First-principles data

| formula | symmetry | case | observed | functional | calculated band gap [eV] |
|---|---|---|---|---|---|
| lautite (CuAsS) | Pnma | (010)-oriented surface, 3.8 Å film | - | revPBE+D3(BJ) | 0.18 |
| Al₄As₃Sb (010) surface | Cm | 4.1 Å film | - | DFT-r2SCAN | 2.15 |
| wurtzite BP | P63mc | - | BP (F-43m): band gap = 2.1 eV | HSE06@PBE | 1.58 |
| Sn₂CGe (11-20) surface | R3m | 4.0 Å film | - | RPBE | 0.53 |
| Ca₂NCl (11-20) surface | R-3m | 9.0 Å film | - | DFT-PBE | 1.29 |
| Na₆SbBi | P-6m2 | - | - | DFT-PBE | 0.00 |
| GeSn₇ | P-43m | - | - | DFT (LDA) | 0.00 |
| ZrO2 | P42/nmc | (100) surface, 3.6 Å film | bulk ZrO2 (tetragonal, P42/nmc): band gap = 5.8 eV | DFT-PBE | 3.59 |
| ScTaB₂ (100) surface | Pmn2₁ | 9.4 Å film | - | rev-vdW-DF2 | 0.00 |
| InGaSSe | R3m | - | - | HSE06@PBE | 1.11 |
| Hf₃Zr₂N₅ (010) surface | Immm | 9.0 Å film | - | DFT-PBEsol | 0.00 |
| Li₃AuS₂ (010) surface | Ibam | 11.2 Å film | - | DFT-PBE | 2.16 |
| zinc blende SiGe | - | - | Si0.5Ge0.5 (alloy, amorphous): optical gap = 1.43 eV (film, hydrogenated a-Si,Ge:H, about 50 at.% Ge, magnetron sputtered, Tauc plot) | PBE+rVV10L | 0.57 |
| Cd₃F₂Br₂Cl₂ | Fmmm | - | - | DFT-PBE | 2.13 |
| In₂GaAlAs₃P | Cm | - | - | HSE06@PBE | 1.22 |
| W₂S₃Se | Cm | nanosheet, 2 layers | - | r²SCAN+rVV10 | 1.26 |
| defect stannite HgIn₂Te₄ | - | - | band gap = 0.9 eV (defect stannite, single crystal, 300 K, direct, E perpendicular to c, electroreflectance) | GW (G0W0@PBE) | 0.94 |
| beta-Sn₃N₄ | - | - | Sn3N4 (Fd-3m): band gap = 1.6 eV (powder, soft X-ray absorption and emission spectroscopy) | HSE06+D3(BJ)-ATM | 1.38 |
| fcc Au (111) surface | - | 7.1 Å film | bulk Au (Fm-3m): band gap = 0 eV (a metal, no gap) | DFT (LDA) | 0.00 |
| BaAu2PbO4 | C2/m | (010) surface, 7.6 Å film | - | DFT-r2SCAN | 0.33 |
| PdPtSe₂S₂ | P-1 | - | - | DFT-r2SCAN | 0.60 |
| SnBi₂SeS₂ | Immm | - | - | SCAN | 0.00 |
| InSbTe₃ | C2/m | nanosheet, 2 layers | - | r²SCAN+D3(BJ) | 0.00 |
| Sb₂SeTe₂ | R3m | nanosheet, 3 layers | bulk Sb2SeTe2 (alloy, R-3m): band gap = 0.24 eV (300 K, infrared transmission) | HSE06@PBE | 0.31 |
| Rb2SbCl6 | - | (111) film, about 12 Å thick, with Cs for the outermost Rb | - | DFT-PBEsol | 0.00 |
| rock salt AlN (001) surface | - | 8.1 Å film | bulk AlN (P63mc): band gap = 6.3 eV (direct) | PBE0@PBE | 5.12 |
| monoclinic As₂Se₃ | - | - | band gap = 1.8 eV | PBE0@PBE | 2.68 |
| Y3GaO6 | R3 | - | Y3GaO6 (Cmc21): band gap = 5.49 eV (powder, UV-visible absorption) | PBE0 | 6.69 |
| YTaCl₈ | P2 | - | - | DFT (LDA) | 1.91 |
| tetragonal PtS | - | - | band gap = 0.64 eV (thermal gap) | r²SCAN+rVV10 | 0.71 |
| Si₃Ge | P-4m2 | - | - | HSEsol | 0.85 |
| ScBC | - | film, in (11-20) orientation,, about 7 Å thick, with Li for the outermost Sc | - | DFT-HSE06 | 0.00 |